{"compound": "AuPbTeF", "space_group": "P4/nmm", "method": "r²SCAN", "Debye temperature from elastic constants [K]": 167.9}
{"compound": "InCuTiCl6", "space_group": "P312", "system": "+1.5% biaxial strain in the (0001) plane", "method": "GGA-PBEsol", "E_strained − E_unstrained [meV/atom]": 1.361, "mean biaxial stress (tension positive) [GPa]": 0.609}
{"compound": "Rb2KNb3O9", "space_group": "P3m1", "method": "GGA-PBEsol", "V/N [A^3/atom]": 13.2}
{"compound": "Ba4SrMgN2Bi2", "space_group": "Cmmm", "method": "HSE", "E_f [eV atom⁻¹]": -0.84}
{"compound": "anti-CdI2-type CTa2", "method": "r²SCAN", "density of states within about 0.2 eV of the Fermi energy [states/eV per atom]": 0.222, "avg. Fermi velocity vF [10⁵ m/s]": 5.122}
{"compound": "Na2CaBe2F8", "space_group": "R-3m", "method": "PET-MAD-S 1.6 (machine-learned potential)", "remark": "without LO-TO splitting", "highest optical phonon frequency at Γ [1/cm]": 860}
{"compound": "In4TeS3", "space_group": "Pm", "method": "PET-MAD-S 1.6 (machine-learned potential)", "V/N [A^3/atom]": 26.9}
{"compound": "NbRu2Al3", "space_group": "P4/mmm", "method": "GGA-PBEsol", "density of states within about 0.2 eV of the Fermi energy [states/eV per atom]": 0.730, "Voigt–Reuss–Hill shear modulus [GPa]": 103.2, "Young's modulus (Voigt–Reuss–Hill average) [GPa]": 262.0, "single-crystal elastic constant C11 [GPa]": 320.6, "single-crystal elastic constant C12 [GPa]": 116.4, "single-crystal elastic constant C13 [GPa]": 141.6}
{"compound": "Mg3ZnN2O", "space_group": "P4/mmm", "method": "HSE", "lowest optical-branch frequency at the BZ center (negative for an imaginary mode) [1/cm]": 154.4}
{"compound": "ScTa6Nb2", "space_group": "P-3m1", "system": "-1% uniaxial deformation along [11-20]", "method": "r²SCAN", "V/N [A^3/atom]": 18.5}
{"compound": "Mg4IrPtAl2", "space_group": "P-6m2", "system": "+2% biaxial strain in the (0001) plane, other dimensions held", "method": "HSE", "density of states within about 0.2 eV of the Fermi energy [states/eV per atom]": 0.361, "mean biaxial stress (tension positive) [GPa]": 5.109}
{"compound": "titanite-type CaGe2O5", "space_group": "C2/c", "system": "under 4 GPa pressure", "method": "GLLB-SC", "hole effective mass mh* harmonically averaged over directions [m0]": 2.787}
{"compound": "Ag2Al2S3Te", "space_group": "C2", "system": "-0.8% uniaxial strain along [001]", "method": "MS-PBEl", "V/N [A^3/atom]": 23.7}
{"compound": "ZnCu7", "space_group": "Fm-3m", "method": "DFT-LDA", "density of states within about 0.2 eV of the Fermi energy [states/eV per atom]": 0.299}
{"compound": "VMo3Se7Te", "space_group": "P3m1", "method": "HSE06+D3(BJ)", "net magnetization [μB per atom]": 0.09}
{"compound": "Ge2Te3", "space_group": "Pnma", "method": "r2SCAN+rVV10", "V/N [A^3/atom]": 30.7}
{"compound": "RuAl2", "space_group": "Fm-3m", "method": "r²SCAN", "density of states within about 0.2 eV of the Fermi energy [states/eV per atom]": 0.394, "avg. Fermi velocity vF [10⁵ m/s]": 7.984, "Voigt–Reuss–Hill shear modulus [GPa]": 44.82, "Young's modulus (Voigt–Reuss–Hill average) [GPa]": 121.2, "single-crystal elastic constant C11 [GPa]": 196.7, "single-crystal elastic constant C12 [GPa]": 106.6}
{"compound": "AuCl3", "space_group": "P21/c", "system": "at 0.5 GPa", "method": "MGGAC", "computed band gap [eV]": 1.65}
{"compound": "Hf6FeGa2", "space_group": "P-62m", "system": "under 8 GPa pressure", "method": "rMS-RPBEl", "density of states within about 0.2 eV of the Fermi energy [states/eV per atom]": 1.008}
{"compound": "BaSr2SnO", "space_group": "P4/mmm", "method": "r²SCAN", "E_f [eV atom⁻¹]": -1.66}
{"compound": "NaHSe", "space_group": "P2_1/m", "method": "BEEF-vdW", "compression modulus [GPa]": 18}
{"compound": "CrRh", "space_group": "Pmma", "method": "HSE", "computed band gap [eV]": 0.00}
{"compound": "PbGd2NiO5", "space_group": "Immm", "method": "GGA-PBEsol", "density [g/cm^3]": 9.156, "mean nearest-neighbor separation [Å]": 2.176, "a-axis length [Å]": 3.753, "b lattice parameter [Å]": 5.728, "c lattice constant [Å]": 11.14, "mean Pb-site bond distance (CN = 10) [Å]": 2.879}
{"compound": "γ′-Ni3Al", "system": "biaxially strained by -2% in the (001) plane", "method": "HSE", "density of states within about 0.2 eV of the Fermi energy [states/eV per atom]": 0.220, "spin polarization near EF [%]": 9.97, "maximum local spin moment [μ_B]": 0.576, "experiment": "unstrained Ni3Al (cubic Cu3Au type (L1_2), Pm-3m): ordered moment 0.075 μB (for Ni, magnetisation)"}